YSc2N3 (Immm) / LDA (remark: without LO-TO splitting) / highest-frequency Γ mode without LO–TO splitting: 562 cm⁻¹
layered hexagonal AlN (P6₃/mmc), (101̄0) biaxial strain, ε = +0.75% / rev-vdW-DF2 / calculated band gap: 3.52 eV; vs measured: unstrained AlN (phase not stated): band gap 6.28 eV (5 K, direct, optical absorption)
Y₃Au₄ (R3̄) / SevenNet-0 (machine-learned potential) / volume per atom: 22.9 Å3/atom
RhCoAs (Pnma), uniaxially strained by +3.6% along [010] / WC (remark: doubtful: it includes the strain energy of another functional's geometry) / total energy per atom referenced to zero strain: 15.00 meV atom⁻¹
Sr₂BrI₃ (P3m1) / PBE+D3(BJ) / volume per atom: 42.4 Å3/atom
LiFeP₂O₇ (P2₁), uniaxially strained by -1% along [001] / PBE (remark: not the ground state) / unit cell dimension a: 4.934 Å / lattice parameter b: 8.269 Å / cell parameter along the c axis: 6.972 Å / volumetric mass density: 2.914 g/cm3 / mean nearest-neighbour distance: 1.613 Å / shortest P nearest-neighbour distance: 1.520 Å; vs measured: LiFeP2O7 (P21): a = 4.809, b = 8.057, c = 6.928 Å (neutron powder diffraction, on the paper's own axes)
CdMnTe₂ (Cm), shear strain of +2.25% between the [100] and [010] directions / vdW-DF2 / calculated band gap: 0.86 eV; vs measured: unstrained CdMnTe2 (alloy, F-43m): band gap 2.2 eV (293 K, optical absorption edge)
Ba₄Co₂Cr₂O₉ (Fmm2) / PBE+U / net magnetic moment μ: 0.00 μ_B/atom
LiFeAs (P4/nmm) / rev-vdW-DF2 / net magnetic moment μ: 0.09 μ_B/atom
Mg3GaC (Pm-3m) / RPBE+SOC / electronic density of states near the Fermi level (within about 0.2 eV): 0.333 states/eV per atom
MoS₂, free-standing 2D crystal, uniaxial strain of -1.6% in the sheet plane, transverse to the shortest primitive vector / HSE06@PBE / E_vac − E_CBM: 3.60 eV
PdIrGe (P4/nmm) / SevenNet-l3i5 (machine-learned potential) / elastic constant C44: 1.63 GPa / Poisson's ratio (Hill): 0.439
MnCoFe₂ (C2/m) / PBEsol (remark: doubtful) / net magnetic moment μ: 0.56 μ_B/atom
V2CoNiSi8 (R3m), -1% biaxial strain in the (0001) plane / rev-vdW-DF2 / volume per atom: 13.9 Å3/atom
CdSn₃O₄ (P4mm) / revPBE / calculated band gap: 0.45 eV
K2TaNbO6 (P4/mmm), +1.8% shear strain between [001] and [100] / r²SCAN+D3(BJ)-ATM / total energy per atom referenced to zero strain: 1.345 meV atom⁻¹ / shearing stress (τ): 1.888 GPa
MnFePtCo (Pmmm) / PBE / net magnetic moment μ: 0.00 μ_B/atom
Cd₃HgS₂Se₂ (Pmm2), (100) biaxial strain, ε = -1.5% / Stillinger-Weber (force field) / total energy per atom referenced to zero strain: 4.266 meV atom⁻¹ / mean biaxial stress (tension positive): -1.768 GPa
YScInN₃ (I4mm) / PBE (remark: doubtful) / static k value: 121.8
IrCuF8 (Imm2), -2.25% uniaxial strain along [100], other dimensions held / PBE / net magnetic moment μ: 0.20 μ_B/atom
Ga5AlAs6 (P3m1), -1.6% uniaxial strain along [1-100] / PBEsol / calculated band gap: 0.19 eV
Sc₄Se₃Te₃, free-standing 2D crystal / r²SCAN (remark: doubtful) / effective mass of electrons: 0.55 mₑ
Mo₃Al₅ (P4/mmm) / r²SCAN / volume per atom: 15.1 Å3/atom
TaMoGe2Si2 (Amm2) / MACE-MPA-0 (machine-learned potential) / isotropic shear modulus μ (Hill approximation): 130.2 GPa / VRH-averaged elastic modulus E: 315.3 GPa